rubidium aluminum molybdate (No. 164) was studied in DFT (PBEsol), where its volume equals 16.7 Å³ per atom.
tellurium dioxide (No. 43) ((001) plane strained biaxially by +3%, remaining dimensions unchanged) was studied in r2SCAN meta-GGA (remark: without LO-TO splitting), where its highest zone-center phonon equals 758 cm⁻¹. Experimentally, TeO2 (P41212) has a highest zone-centre phonon of 786 cm⁻¹ (at 85 K, by Raman scattering, on a single crystal).
Zr2Si2TeSe (P4mm) (-1% biaxial strain in the (110) plane) was studied in DFT (PBEsol), where its volume equals 19.2 Å³ per atom.
cubic zinc sulfide (biaxial ε$_∥$ = +1.6%, (110) plane) was studied in r2SCAN meta-GGA (remark: without LO-TO splitting), where its highest zone-center phonon equals 266 cm⁻¹. Experimentally, unstrained ZnS (F-43m) has a highest zone-centre phonon of 277 cm⁻¹ (Raman scattering at room temperature).